Lattice constant a: calculated and measured

LuCo3B2 (P6/mmm). Calculations give 4.948 Å with DFT (PBE), 4.846 Å with DFT (LDA) and 4.934 Å with DFT (r2SCAN). Experiment gives 4.959 Å (diffraction).

cubic perovskite ScRh3B. Calculations give 4.119 Å with DFT (PBE), 4.092 Å with DFT (r2SCAN) and 4.071 Å with DFT (PBEsol). Experiment gives 4.078 Å (antiperovskite) and 4.08 Å (powder).

GeF4 (I-43m). Calculations give 5.476 Å with HSE06+D3. In the lab it is 5.485 Å (cubic, 213 K).

Nb4O5 (P42/nmc). Calculations give 6.661 Å with DFT (r2SCAN). Experiment gives 6.651 Å (diffraction).

ThCr2Si2-type BaRh2As2 (I4/mmm). Calculations give 4.053 Å with DFT (r2SCAN) and 4.026 Å with DFT (PBEsol). Experiment gives 4.053 Å (tetragonal ThCr2Si2 type, single crystal X-ray diffraction) and 4.056 Å (tetragonal ThCr2Si2 type, 293 K, single crystal X-ray diffraction).

cubic perovskite CsCdCl3. Calculations give 5.325 Å with DFT (PBE), 5.287 Å with hybrid DFT (HSE06) and 5.26 Å with DFT (r2SCAN). Experiment gives 5.2 Å (diffraction).

rock-salt CeC. Calculations give 5.124 Å with DFT (PBEsol). Measurements give 5.135 Å (NaCl type) and 5.13 Å (NaCl type).

cubic PbZrO3. Calculations give 4.141 Å with DFT (PBEsol), 4.186 Å with DFT (PBE) and 4.161 Å with DFT (r2SCAN). In the lab it is 4.15 Å (cubic, 573 K), 4.161 Å (cubic perovskite, 520 K) and 4.16 Å (cubic perovskite, paraelectric, 523 K).